DFT results

Cu2SeSnTe3Zn [Cm, No. 8] by r²SCAN+rVV10 -> average volume per atom 27 A^3/atom
In2Se3 [Cm, No. 8] by r²SCAN+rVV10 -> average volume per atom 27 A^3/atom [measured: In2Se3 (R-3m): volume 27.85 Å³/atom (diffraction)]
BiF4Fe [P4/nnc, No. 126] by r²SCAN -> average volume per atom 18 A^3/atom
HoNbO4 [C2/c, No. 15] by r²SCAN -> average volume per atom 12 A^3/atom